| compound | symmetry | case | functional | remark | result | measured |
|---|---|---|---|---|---|---|
| USbSe | P4/nmm, no. 129 | - | DFT-HSE06 | - | V/N 26.4 Å3/atom | volume = 25.20 Å³/atom (diffraction) |
| SrMgAl3 | I-4m2 | - | DFT-PBEsol | - | lattice parameter along the a axis 4.436 Å; c lattice constant 11.72 Å; volumetric mass density 2.778 g cm⁻³; ⟨d$_{NN}$⟩ 2.817 Å | - |
| TaIrGe | P$\bar{4}$3m, no. 215 | - | vdW-DF-cx | doubtful: it includes the strain energy of another functional's geometry | E$_f$ -0.24 eV per atom | - |
| stannite-type Cu$_2$CdSiTe$_4$ | - | (110) plane strained biaxially by +2.4% | DFT-HSE06 | - | theoretical direct gap E$_g$,dir 1.080 eV; harmonic average of the effective mass of holes over crystal directions 0.242 m_e; elastic strain energy 9.140 meV atom⁻¹; average in-plane normal stress (+ tensile, − compressive) 2.133 GPa | - |
| Hf$_2$Zr$_2$NbS$_{10}$ | P3m1, no. 156 | - | r2SCAN+D3(BJ) | - | V/N 21.8 Å3/atom | - |
| CoRuP$_2$ | P2$_1$/m, no. 11 | +0.5% uniaxial strain parallel to [010] | DFT-PBEsol | - | density of states within about 0.2 eV of the Fermi energy 0.376 states/eV per atom | - |
| 1T-silicon ditelluride | - | - | BEEF-vdW | - | E$_f$ 0.09 eV per atom | - |
| CsCoS2 | R3m | on the lattice of CsIrS2 | PBEsol+SOC | - | harmonic average of the effective mass of holes over crystal directions 2.129 m_e | - |